PBEsol gives tetragonal NbMoSi₄ (#123) an average volume per atom of 13.8 Å^3/atom.
HSE06 predicts that tetragonal LiAcPH (#129) has an average volume per atom of 18.3 Å^3/atom.
TM predicts that tetragonal AlAsS₄ (#82) has an average volume per atom of 23.0 Å^3/atom.
PET-MAD-S 1.6 (machine-learned potential) gives Mg2YSi2 (P4/mmm) an average volume per atom of 20.0 Å^3/atom.
r2SCAN predicts that hexagonal CaCu₂Ga₃ (#191) has an average volume per atom of 16.6 Å^3/atom.
PBEsol predicts that monoclinic CsRb₂Ir₃S₆ (#8) (-2% biaxial strain in the (001) plane) has an average volume per atom of 20.5 Å^3/atom.
r2SCAN predicts that triclinic Ba₂Sr₂Ti₂Te₇Se (#1) (at 4 GPa) (remark: doubtful: it relaxed to a cell whose proportions differ from the given one's by over 8%) has an average volume per atom of 32.4 Å^3/atom.
PET-OMAD-S (machine-learned potential) gives rhombohedral K₄CdP₂ (#166) an average volume per atom of 35.0 Å^3/atom.
GFN1-xTB (tight binding) predicts that 2H-Si₀.₅Ge₀.₅ (-1.2% biaxial strain in the (0001) plane) has an average volume per atom of 22.8 Å^3/atom.
rMS-RPBEl gives LiNbO3-type MgSiO₃ (at 4.5 GPa) an average volume per atom of 8.4 Å^3/atom. Experiment gives MgSiO3 (Pbca) at ambient pressure a volume of 10.39 Å³/atom (diffraction).
HISS predicts that tetragonal TaAgZnIn (#99) has an average volume per atom of 17.5 Å^3/atom.
vdW-DF2 gives tetragonal RhIr₂ (#139) an average volume per atom of 15.7 Å^3/atom.
HSE06 predicts that TaZrSi (Fmmm) has an average volume per atom of 17.3 Å^3/atom.
SCAN+rVV10 predicts that trigonal InGaAlP₃ (#156) has an average volume per atom of 21.8 Å^3/atom.
r2SCAN gives Hg2GeSiAs4 (I-4) (-1% uniaxial strain along [001]) an average volume per atom of 24.7 Å^3/atom.
PET-MAD-S 1.6 (machine-learned potential) predicts that A15 Cr₃Pt (at 3 GPa) has an average volume per atom of 12.4 Å^3/atom. In the lab, Cr3Pt (Pm-3n) at ambient pressure shows a volume of 13.03 Å³/atom (diffraction).
EAM (force field) predicts that χ-WCo₃ has an average volume per atom of 12.1 Å^3/atom. In the lab, it shows a volume of 11.69 Å³/atom (diffraction).
r2SCAN+SOC gives cubic NbRu₂Al (#225) (+0.8% uniaxial strain along [001]) an average volume per atom of 14.6 Å^3/atom. In the lab, unstrained NbRu2Al (Fm-3m) shows a volume of 14.43 Å³/atom (diffraction).
PET-OMAD-S (machine-learned potential) gives orthorhombic Sc₄YN₅ (#71) an average volume per atom of 11.8 Å^3/atom.
r2SCAN+SOC gives tetragonal HfZrV₂Ge₂ (#107) an average volume per atom of 16.6 Å^3/atom.
MS2 gives tetragonal ordered MnIn₀.₅Ga₀.₅ (#123) an average volume per atom of 14.6 Å^3/atom.
r2SCAN+D3(BJ) predicts that monoclinic LiSO₃F (#12) (+0.75% biaxial strain in the (001) plane) has an average volume per atom of 12.4 Å^3/atom. As measured, unstrained LiSO3F (C2/m) has a volume of 13.50 Å³/atom (diffraction).
PBEsol gives rhombohedral CaLa₂TiO₆ (#148) an average volume per atom of 13.4 Å^3/atom.
PET-OMat-S (machine-learned potential) gives tetragonal ZrAu₄ (#87) an average volume per atom of 18.4 Å^3/atom.
PBEsol predicts that triclinic Rb₂LiInBr₂Cl₄ (#2) has an average volume per atom of 28.4 Å^3/atom.
MACE-MPA-0 (machine-learned potential) gives rhombohedral ordered ZnS₀.₅Te₀.₅ (#160) an average volume per atom of 24.9 Å^3/atom.
r2SCAN gives Ag2CdTiTe4 (I-42m) an average volume per atom of 32.5 Å^3/atom.
HSE06 predicts that tetragonal AgSbSn₂ (#123) has an average volume per atom of 24.7 Å^3/atom.
r2SCAN predicts that orthorhombic HfNiGe (#62) has an average volume per atom of 15.1 Å^3/atom.
r2SCAN gives GaAlN2 (I-42d) (+0.8% biaxial strain in the (100) plane) an average volume per atom of 11.0 Å^3/atom.
PET-OMAD-S (machine-learned potential) gives cubic perovskite BaMoO₃ (-3% uniaxial strain along [111]) an average volume per atom of 12.8 Å^3/atom.
PET-OMat-S (machine-learned potential) gives rhombohedral ordered ZnSe₀.₂₅Te₀.₇₅ (#160) an average volume per atom of 28.1 Å^3/atom.